First-principles data

## BaPt$_2$Al$_5$ [#71], (001) face
r²SCAN results
work function φ: 3.13 eV

## Nd$_3$Pt$_2$ [#148], (21$\bar{3}$1) face
r²SCAN+rVV10 results
work function φ: 3.20 eV

## zinc-blende CoN, (110) face, no spin
r²SCAN results
work function φ: 5.09 eV

## W$_2$Si [#140], (101) face
r²SCAN results
work function φ: 4.32 eV

## BaAgInSn$_2$ [#107], (100) face
r²SCAN+rVV10 results
work function φ: 3.74 eV

## Nb3Ga2 [P4/mbm], (111) surface
r²SCAN results
work function φ: 4.26 eV

## In$_2$BiTe [#164], (0001) face
r²SCAN results
work function φ: 4.67 eV

## Zr$_4$AlN$_2$ [#194], (10$\bar{1}$1) face
r²SCAN results
work function φ: 3.64 eV

## Ti$_3$Cd [#221], (111) face
r²SCAN+rVV10 results
work function φ: 4.48 eV

## Y2C electride [R-3m], (10-17) surface
r²SCAN+rVV10 results
work function φ: 2.94 eV
measured: Y2C (R-3m): work function 2.9 eV (polycrystal, photoelectron spectroscopy)

## Ti$_6$Sn$_2$N [#164], (0001) face
r²SCAN results
work function φ: 4.34 eV

## Ti$_6$Co$_7$Ga$_{16}$ [#139], (001) face
r²SCAN results
work function φ: 4.55 eV

## AuSi [Pnma], (010) surface
r²SCAN results
work function φ: 4.79 eV

## Ni2Ga3 [P-3m1], (02-21) surface, no spin
r²SCAN results
work function φ: 4.36 eV

## (011) CeRu2B2 surface [Fddd, orthorhombic]
r²SCAN results
work function φ: 2.76 eV

## MnPt$_4$Cu$_3$ [#139], (114) face
r²SCAN results
work function φ: 5.10 eV

## TaNi$_2$Ru [#63], (041) face
r²SCAN results
work function φ: 4.85 eV

## ThCr$_2$Si$_2$C [#123], (113) face, no spin
LDA results
work function φ: 4.27 eV

## Ta$_5$Ge$_3$B [#193], (21$\bar{3}$0) face
r²SCAN results
work function φ: 4.53 eV

## PrMg$_2$Ni$_7$Al$_2$ [#166], (01$\bar{1}$5) face, no spin
r²SCAN results
work function φ: 3.62 eV

## ScMgCo$_4$B$_4$ [#11], (21$\bar{2}$) face, no spin
r²SCAN results
work function φ: 4.44 eV

## Y$_3$Pt$_4$Ga$_7$ [#12], (100) face
r²SCAN+rVV10 results
work function φ: 3.77 eV

## BaCu2Zn3 [Cmcm], (110) surface
r²SCAN+rVV10 results
work function φ: 2.78 eV

## Pt$_6$InSn [#225], (110) face
r²SCAN results
work function φ: 4.64 eV

## SrRhSn4 [Cmcm], (041) surface
RPBE results
work function φ: 3.63 eV

## CeIrGe [#62], (101) face
r²SCAN results
work function φ: 2.64 eV

## Pt$_2$Ge$_3$ [#62], (001) face
r²SCAN results
work function φ: 4.65 eV

## Sc$_2$Mn$_3$Ir [#12], (201) face
r²SCAN results
work function φ: 3.79 eV

## Lu$_5$Si$_3$C [#193], (10$\bar{1}$2) face
r²SCAN results
work function φ: 3.55 eV

## Fe3Al [Fm-3m], (311) surface
r²SCAN results
work function φ: 3.96 eV

## Sc3Mo2Si3 [P63/mcm], (11-20) surface
r²SCAN results
work function φ: 3.14 eV

## Hf$_2$Zr$_2$N$_3$ [#12], (31$\bar{1}$) face
PBEsol results
work function φ: 2.92 eV